Simulation summary

## RhNiAs in F-43m, cubic
DFT (r2SCAN) results
formation enthalpy: -0.35 eV per atom

## Ba2P2O7 (barium pyrophosphate) in C2/m, monoclinic, in the unit cell of Sr2P2O7
DFT (r2SCAN) results
average nearest-neighbor distance ⟨dNN⟩: 1.720 Å
Ba-site bond length averaged over the 6 nearest neighbours: 2.630 Å

## VMo2NbC4 in Cmmm, orthorhombic
DFT (PBEsol) results
lowest zone-centre optic mode frequency (negative when imaginary): 65.32 cm-1

## NaLiCuPS4 in I-4, tetragonal, +1.6% biaxial strain parallel to (001)
DFT (r2SCAN) results
strain perpendicular to the (001) plane: -2.928 %

## CaLaPdGa in F-43m
hybrid DFT (HSE06) results
V/N: 24.8 Å3/atom

## Ag10PtAu in Fmmm, orthorhombic, +1.5% biaxial strain parallel to (100)
MACE-MPA-0 (machine-learned potential) results
V/N: 18.0 Å3/atom

## KSrRhH6 in F-43m, cubic, (110)-plane biaxial strain: +3%, cell clamped out of plane
PBEsol+DMFT results
max. long-lived d moment (PM state): 0.000 μB
largest unscreened (instantaneous) d-shell local moment: 1.055 μB

## MgTiPdIn in P4mm, tetragonal
LAK results
formation enthalpy: -0.33 eV per atom

## BTe in R-3m, rhombohedral
DD-r2SCANH results
calculated VBM–CBM gap: 2.13 eV

## CaHfN2 in I-42d, tetragonal
DFT (r2SCAN) results
lowest zone-centre optic mode frequency (negative when imaginary): 170.5 cm-1
mean clamped-ion dielectric constant: 5.341
zero-frequency electronic refractive index (directional average): 2.311

## Sn4S7Se in R3m, at 3 GPa
sX-LDA results
calculated lowest direct bandgap: 1.331 eV

## chalcopyrite silver gallium telluride, -0.75% axial strain in the [110] direction
hybrid DFT (HSE06) results
lowest zone-centre optic mode frequency (negative when imaginary): 33.13 cm-1

## TiCrNiAl in F-43m, cubic, +1.2% axial strain in the [001] direction
LAK results
net magnetic moment μ: 1.25 μB/atom

## In5AlP4Sb2 in P3m1, trigonal, +1.5% axial strain in the [1-100] direction
r2SCAN+D3(BJ)-ATM+SOC results
strain-induced change in total energy: 1.516 meV/atom
axial stress under uniaxial loading (tensile positive): 1.178 GPa

## SnPbSi2O8 in P2/m, monoclinic
DFT (PBEsol) results
formation enthalpy: -1.88 eV per atom

## B7N6Sb in R3m, rhombohedral
mBEEF results
formation enthalpy: -0.67 eV per atom

## Mg2PbSnS4 in Pmm2
DFT (r2SCAN) results
conduction-band effective mass: 0.29 mₑ

## LaSeO in I4/mmm, tetragonal
DFT (r2SCAN) results
mh* (harmonic average over directions): 0.668 mₑ

## AgBiO3 (silver bismuthate) in C2/m, monoclinic
SevenNet-0 (machine-learned potential) results
V/N: 16.5 Å3/atom
experimental value: AgBiO3 (R-3): volume 14.81 Å³/atom (diffraction)

## KTlSeS in Ima2, orthorhombic, +2.25% [010] uniaxial strain, lateral dimensions fixed
DFT (r2SCAN) results
lowest zone-centre optic mode frequency (negative when imaginary): 40.98 cm-1
mean clamped-ion dielectric constant: 5.867
zero-frequency electronic refractive index (directional average): 2.422

## TiNbAl4 in F-43m, on the lattice of LuNbAl4
PBEsol+SOC results
N(E) within ~0.2 eV of EF: 0.538 states/eV per atom

## CuPt-ordered InAlP2 in R3m
RS-DDH results
calculated VBM–CBM gap: 1.97 eV
experimental value: Al0.5In0.5P (alloy, F-43m): smallest direct gap 2.69 eV (film, 5 K)

## In5N2PAs2 in R3m, rhombohedral, +0.8% biaxial strain parallel to (0001)
DFT (r2SCAN) results
N(E) within ~0.2 eV of EF: 0.077 states/eV per atom
strain-induced change in total energy: 1.222 meV/atom
mean biaxial stress (tension positive): 1.060 GPa

## ordered BeCdSe0.5Te1.5 in Fmm2, orthorhombic
PET-OMAD-S (machine-learned potential) results
bulk modulus B: 51 GPa